Simulation summary

Bi2Sb2STe5 in R3m, +2% strain along [11-20], no Poisson relaxation | r²SCAN+D3(BJ) | conduction-band effective mass 0.22 m_e
InBi in P4/nmm, -1.2% biaxial strain in the (100) plane | PBEsol | V/N 28.9 Å³/atom; vs observed: unstrained InBi (P4/nmm): volume 29.88 Å³/atom (diffraction)